{"formula": "MgHgZnTe3", "sg": "P3m1", "case": "neutral Hg vacancy, 24-atom cell", "xc": "PBEsol", "remark": "doubtful: the moment doesn't fit the electron count, so bands are partly filled on this k-mesh", "net spin magnetisation per cell [μ_B]": 0.752, "maximum spin magnetic moment on a single atom [μ_B]": 0.077}
{"formula": "rhombohedral NaTiO2", "sg": "R3m, #160", "case": "neutral vacant Na site, 28 atoms/cell", "xc": "r2SCAN+D3(BJ)", "electronic DOS in a window of about ±0.4 eV centered on the Fermi energy [states/eV per atom]": 0.443}
{"formula": "δ-AuSn", "sg": "P63/mmc", "case": "neutral Au vacancy, 32-atom cell, Au-rich", "xc": "MACE-MPA-0 (machine-learned potential)", "E_f [eV]": 0.55}
{"formula": "cubic Ta6Ni16Si7", "sg": "Fm-3m, #225", "case": "Ge at the Si position (site 1 of 2), site fraction 1/7", "xc": "PBEsol", "electronic DOS in a window of about ±0.4 eV centered on the Fermi energy [states/eV per atom]": 0.643}
{"formula": "TiS2", "case": "I at the S position in a sheet, site fraction 1/24", "xc": "LDA", "remark": "doubtful", "vacuum work function [eV]": 5.78}
{"formula": "orthorhombic Y2BiSbO7", "sg": "Imma, #74", "xc": "PW91", "ΔEf [eV per atom]": -2.38}
{"formula": "monoclinic As2SSe2", "sg": "Cm, #8", "xc": "MACE-MPA-0+D3(BJ) (machine-learned potential)", "lowest optical phonon frequency at Γ (imaginary shown as negative) [cm^-1]": 33.49}
{"formula": "triclinic Ga6PNAs3Sb", "sg": "P1, #1", "case": "Ge at the As position (site 3 of 3), site fraction 1/12", "xc": "LDA", "remark": "doubtful: it includes the strain energy of another functional's geometry", "ΔE_sub [eV]": 0.93}
{"formula": "SnSi3", "sg": "P3m1", "case": "Sb substituting for Sn, 1 in 9", "xc": "r²SCAN", "cell length a [Å]": 4.033, "cell parameter along the c axis [Å]": 6.649, "average nearest-neighbor distance at the 4-coordinate dopant site [Å]": 2.577, "ΔV_atom/V_atom [%]": -0.193}
{"formula": "AuCu3-type ScIn3", "sg": "Pm-3m, #221", "observed": "volume 22.18 Å³/atom (diffraction)", "xc": "PET-OMat-S (machine-learned potential)", "cell volume per atom [Å³ per atom]": 23.5}
{"formula": "monoclinic ordered MoS1.5Se0.5", "sg": "Cm, #8", "case": "nanosheet, layer number N = 1", "xc": "rev-vdW-DF2", "calculated smallest valence-to-conduction band gap at the same k-point [eV]": 1.668}
{"formula": "trigonal Cd3SeTe2", "sg": "P3m1, #156", "case": "As at the Se position (site 2 of 2), site fraction 1/6", "xc": "MACE-MPA-0 (machine-learned potential)", "ΔE_sub [eV]": 1.16}
{"formula": "SnSi5Ge6", "sg": "Cm", "case": "neutral Si vacancy (site 4 of 5), 36-atom cell", "xc": "PBEsol", "average displacement of first-nearest-neighbor atoms away from the defect site [Å]": -0.221, "maximum displacement of a host atom from its unrelaxed position [Å]": 0.323}
{"formula": "fcc Ru", "observed": "Ru (hcp, P63/mmc): density 12.2 g/cm³ (293 K)", "xc": "PBEsol", "cell length a [Å]": 3.768, "density [g/cc]": 12.55, "average nearest-neighbor distance ⟨dNN⟩ [Å]": 2.664, "minimum atomic pair distance r_min [Å]": 2.664}
{"formula": "hexagonal RbSrCO3F", "sg": "P-6m2, #187", "xc": "HSE06", "calculated energy band gap [eV]": 5.96}
{"formula": "orthorhombic CuAuIn2", "sg": "Cmmm, #65", "xc": "SevenNet-0 (machine-learned potential)", "cell volume per atom [Å³ per atom]": 21.5}
{"formula": "hexagonal MoSSe", "sg": "P-6m2, #187", "case": "Cl at the Se position, site fraction 1/8", "xc": "r²SCAN", "remark": "doubtful: it includes the strain energy of another functional's geometry", "ΔE_sub [eV]": 0.68}
{"formula": "Ga3AlP4", "sg": "Pmm2", "case": "neutral Al-on-P antisite (next to 4 Ga), 32-atom cell", "xc": "PBEsol", "average displacement of first-nearest-neighbor atoms away from the defect site [Å]": 0.103, "maximum displacement of a host atom from its unrelaxed position [Å]": 0.116}
{"formula": "monoclinic CoPt2NiSi4", "sg": "Pm, #6", "xc": "PW91", "electronic DOS in a window of about ±0.4 eV centered on the Fermi energy [states/eV per atom]": 0.287}
{"formula": "monoclinic Pb2Si3C5", "sg": "C2, #5", "case": "neutral vacant C site (site 2 of 3), 30-atom simulation cell, with respect to the elemental phases", "xc": "PET-MAD-S 1.6 (machine-learned potential)", "E_f [eV]": 0.22}
{"formula": "orthorhombic Ga2AlNP2", "sg": "Imm2, #44", "case": "(100) facet, film thickness 7.3 Å", "xc": "WC", "electron affinity χ [eV]": 4.75}
{"formula": "TaRu2Al", "sg": "P4/mmm", "case": "Zn substituting for Al, 1 in 8", "xc": "PBE", "ΔE_sub [eV]": 0.99}
{"formula": "trigonal YScGaN3", "sg": "P3m1, #156", "case": "Pb at the Ga position, site fraction 1/4", "xc": "MACE-MPA-0 (machine-learned potential)", "ΔE_sub [eV]": 3.02}
{"formula": "ordered Mo0.75W0.25S2", "case": "nanosheet", "xc": "PBEsol", "remark": "doubtful: the cell and its end members may not have kept one structure", "mixing energy relative to isostructural MoS2 and WS2 sheets [meV/atom]": -1.590}
{"formula": "Mo4GaS8", "sg": "F-43m", "xc": "r2SCAN+D3(BJ)-ATM", "remark": "doubtful", "electronic DOS in a window of about ±0.4 eV centered on the Fermi energy [states/eV per atom]": 0.341, "degree of spin polarisation around EF [%]": -41.51}
{"formula": "MoSeTe", "case": "neutral vacant Te site in a sheet, 36 atoms/cell", "xc": "PBEsol", "calculated widest gap in the density of states around EF [eV]": 0.975, "calculated E_gap (HOMO-LUMO) [eV]": 0.975}
{"formula": "cubic LiIrGa2", "sg": "Fm-3m, #225", "observed": "band gap 0 eV (a metal, no gap)", "xc": "PBEsol", "calculated energy band gap [eV]": 0.00}
{"formula": "rhombohedral ordered SnS0.5Se0.5", "sg": "R-3m, #166", "case": "(11-20) facet, film thickness 6.2 Å", "xc": "optB86b-vdW", "calculated energy band gap [eV]": 0.00}
{"formula": "SnSb2Te4", "sg": "R-3m", "case": "sheet, 2 layers", "xc": "LDA", "electron affinity χ [eV]": 4.60}
{"formula": "trigonal ordered Si0.5Ge0.5", "sg": "P3m1, #156", "case": "neutral vacant Si site (site 2 of 6), 48 atoms/cell", "xc": "LDA", "remark": "doubtful: the moment doesn't fit the electron count, so bands are partly filled on this k-mesh", "net spin magnetisation per cell [μ_B]": 0.636, "maximum spin magnetic moment on a single atom [μ_B]": 0.049}
{"formula": "orthorhombic ordered Sn0.5Ge0.5O2", "sg": "Cmmm, #65", "case": "(100) facet, film thickness 12.9 Å", "xc": "PBE+D3", "electron affinity χ [eV]": 7.12}
{"formula": "alpha-quartz SiO2", "sg": "P3221", "xc": "LDA", "remark": "doubtful", "harmonic average of the effective mass of holes over crystal directions [m₀]": 3.276}